Calculated properties

crystal  symmetry  system  method  result  experiment
CrP (chromium phosphide)  Cmcm  -  HSE06 hybrid DFT  lowest ω_opt(Γ) (< 0 if imaginary) 129.5 cm⁻¹  -
FrNiH  Cmcm  on the lattice of FrPdH  BEEF-vdW  lowest ω_opt(Γ) (< 0 if imaginary) 19.92 cm⁻¹  -
V4CuZn  P4/mmm  -  DFT (PBEsol)  lowest ω_opt(Γ) (< 0 if imaginary) 81.95 cm⁻¹  -
rutile GeO2  P42/mnm  -  SOGGA  lowest ω_opt(Γ) (< 0 if imaginary) 149.2 cm⁻¹; one-third of the trace of the high-frequency dielectric tensor 4.384; zero-frequency electronic refractive index (directional average) 2.094; signed birefringence (n_ε − n_ω) 0.068  electronic permittivity 4.4 (along c), refractive index 2.05 (tetragonal, rutile); GeO2 (hexagonal, P3121): size of the birefringence 0.04
InGa2Al3N6  P3m1  -  r2SCAN meta-GGA  lowest ω_opt(Γ) (< 0 if imaginary) 70.51 cm⁻¹; mean phonon thermal conductivity κ_ph at a temperature of 300 K 99.14 W/m·K; κ_lat ⊥ c at 300 K 126.1 W/m·K; orientation-averaged phonon thermal conductivity at 300 K for isotopically pure material 102.8 W/m·K  -
Sr2SiS4  Ama2  -  r2SCAN meta-GGA  lowest ω_opt(Γ) (< 0 if imaginary) 41.57 cm⁻¹  -
Sr2TaNbF14 (strontium tantalum niobium fluoride)  Pm  -  r2SCAN meta-GGA  lowest ω_opt(Γ) (< 0 if imaginary) 45.28 cm⁻¹; one-third of the trace of the high-frequency dielectric tensor 2.434; zero-frequency electronic refractive index (directional average) 1.560  -
W-Rh compound WRh4  I4/mmm  -  HSE06 hybrid DFT  lowest ω_opt(Γ) (< 0 if imaginary) 96.32 cm⁻¹  -
HfRu2Si2  I4/mmm  -  PET-OMat-S (machine-learned potential)  lowest ω_opt(Γ) (< 0 if imaginary) 76.16 cm⁻¹  -
AlPO4  P21  +1.2% biaxial strain in the (001) plane  HSE06 hybrid DFT  lowest ω_opt(Γ) (< 0 if imaginary) 10.32 cm⁻¹  -
Ti2CuAl3  R-3m  +1.5% biaxial strain in the (11-20) plane  DFT (PBEsol)  lowest ω_opt(Γ) (< 0 if imaginary) 109.8 cm⁻¹  -
TiAg2Sb (titanium silver antimonide)  P4/mmm  -  PET-OMAD-S (machine-learned potential)  lowest ω_opt(Γ) (< 0 if imaginary) 67.03 cm⁻¹  -
γ-InSe  -  +1.12% shear, axes [1-100] and [11-20]  DFT-LDA  lowest ω_opt(Γ) (< 0 if imaginary) 39.21 cm⁻¹  -
Zr-Au-Zn compound Zr2AuZn  P4mm  -  DFT (PBEsol)  lowest ω_opt(Γ) (< 0 if imaginary) 100.1 cm⁻¹; phonon-induced electrical resistivity parallel to the basal plane at 300 K 19.96 uOhm cm; phonon-limited resistivity along the c axis at 300 K 51.89 uOhm cm; electron-phonon coupling strength λ 0.300; average distance an electron travels between collisions at 300 K 7.593 nm  -
KAlO2  P63/mmc  -  DFT (PBEsol)  lowest ω_opt(Γ) (< 0 if imaginary) 94.76 cm⁻¹; one-third of the trace of the high-frequency dielectric tensor 3.280; zero-frequency electronic refractive index (directional average) 1.811; signed birefringence (n_ε − n_ω) 0.022  KAlO2 (cubic, Fd-3m): refractive index 1.603 (single crystal, at 589 nm)
Au-Ni compound AuNi3  Pm-3m  -  DFT (PBEsol)  lowest ω_opt(Γ) (< 0 if imaginary) 141.7 cm⁻¹  -
1T-PdSe2  -  +1.5% shear, axes [0001] and [1-100]  DFT (PBEsol)  lowest ω_opt(Γ) (< 0 if imaginary) 110.5 cm⁻¹  -
Y2Ag2Te  P-6m2  -  HSEsol  lowest ω_opt(Γ) (< 0 if imaginary) 44.02 cm⁻¹  -
CdTiO3 (cadmium titanium oxide)  Cmc21  using the ZnTiO3 cell parameters  r2SCAN meta-GGA  lowest ω_opt(Γ) (< 0 if imaginary) 85.63 cm⁻¹; one-third of the trace of the high-frequency dielectric tensor 5.967; zero-frequency electronic refractive index (directional average) 2.443  -
3R-MoS2  R3m  P = 2 GPa  r2SCAN+D3(BJ)  lowest ω_opt(Γ) (< 0 if imaginary) 294.3 cm⁻¹  -
Mg2CdZnSe4 (magnesium cadmium zinc selenide)  Cm  biaxially strained by -1.6% in the (001) plane  DFT (PBEsol)  lowest ω_opt(Γ) (< 0 if imaginary) 39.89 cm⁻¹; one-third of the trace of the high-frequency dielectric tensor 5.942; zero-frequency electronic refractive index (directional average) 2.438  -
Zn3Mg2Se4Te  R3m  uniaxially strained by -1.2% along [1-100]  DFT (PBEsol)  lowest ω_opt(Γ) (< 0 if imaginary) 23.36 cm⁻¹  -
10H-SiC  P3m1  uniaxially strained by -1% along [0001]  DFT (PBEsol)  lowest ω_opt(Γ) (< 0 if imaginary) 90.02 cm⁻¹; one-third of the trace of the high-frequency dielectric tensor 7.165; zero-frequency electronic refractive index (directional average) 2.677; signed birefringence (n_ε − n_ω) 0.038  unstrained SiC (phase not stated): electronic permittivity 6.65 (298 K), size of the birefringence 0.043 (visible); unstrained SiC (α, P63mc): refractive index 2.63
BaLa2SnO6 (barium lanthanum tin oxide)  R3  uniaxially strained by -3% along [0001]  r2SCAN meta-GGA  lowest ω_opt(Γ) (< 0 if imaginary) 89.89 cm⁻¹; one-third of the trace of the high-frequency dielectric tensor 4.077; zero-frequency electronic refractive index (directional average) 2.019; signed birefringence (n_ε − n_ω) -0.080  -
In7As2Sb5  R3m  uniaxially strained by -0.75% along [11-20]  PET-MAD-S 1.6 (machine-learned potential)  lowest ω_opt(Γ) (< 0 if imaginary) 21.05 cm⁻¹  -
ScSb2S4Br  C2/m  -  BEEF-vdW  lowest ω_opt(Γ) (< 0 if imaginary) 35.05 cm⁻¹  -
InAl4As2Sb3  Cm  +2% uniaxial strain along [010], other dimensions held  HSE06 hybrid DFT  lowest ω_opt(Γ) (< 0 if imaginary) 48.32 cm⁻¹  -
BeGaB (beryllium gallium boride)  F-43m  -  AM05  lowest ω_opt(Γ) (< 0 if imaginary) 404.4 cm⁻¹  -
Bi2Se2IBr  Pm  uniaxially strained by +2.4% along [001]  MACE-MPA-0+D3(BJ) (machine-learned potential)  lowest ω_opt(Γ) (< 0 if imaginary) 37.14 cm⁻¹  -
AlSBr  C2/m  -  r2SCAN+D3(BJ)  lowest ω_opt(Γ) (< 0 if imaginary) 45.32 cm⁻¹; mean phonon thermal conductivity κ_ph at a temperature of 300 K 3.751 W/m·K; orientation-averaged phonon thermal conductivity at 300 K for isotopically pure material 3.789 W/m·K  -
Ti2PdAg  P4/mmm  -  MACE-MPA-0 (machine-learned potential)  lowest ω_opt(Γ) (< 0 if imaginary) 86.08 cm⁻¹  -
Li-Mg-Hf-Ir compound LiMg2Hf3Ir6  Immm  -  r2SCAN meta-GGA  lowest ω_opt(Γ) (< 0 if imaginary) 77.95 cm⁻¹  -